Task: estimate the DD-r2SCANH with spin-orbit coupling result for molybdenite (molybdenum disulphide) in P6_3/mmc.
Answer: DD-r2SCANH minimum direct gap minus fundamental gap 0.63 eV

Task: estimate the PBEsol result for CdTe: CdTe with 1 In and 1 P added, and 1 Cd and 2 Te removed, in charge state −2, structure 77a8cb.
Answer: energy relative to the starting structure 0.29 eV

Q: What does r2SCAN+rVV10 give for MgPt in Fm-3m?
A: The net magnetic moment μ is 0.00 μB per atom.

Task: estimate the DFT-PBE result for ThSn2 in Cmcm.
Answer: mean atomic volume 28.6 A^3/atom
In the lab, ThSn2 (Cmcm) shows a volume of 27.79 Å³/atom (diffraction).

Task: estimate the DFT-r2SCAN result for PrMgSn in Pnma.
Answer: mean atomic volume 27.5 A^3/atom

Q: What does DFT-r2SCAN give for TiRe4OsN2 in P-3m1?
A: The net magnetic moment μ is 0.00 μB per atom.

Q: What does DFT-PBE give for the LuIr3 (221) surface in Pm-3m?
A: The surface energy γ is 1.87 J m⁻².

Task: estimate the band alignment in G0W0 (on r2SCAN's bands) result for a (001) slab of NbO2Cl (niobium dioxide chloride) in P2_1/m.
Answer: G₀W₀ ionisation potential (IP) 9.35 eV and G0W0 electron affinity 4.90 eV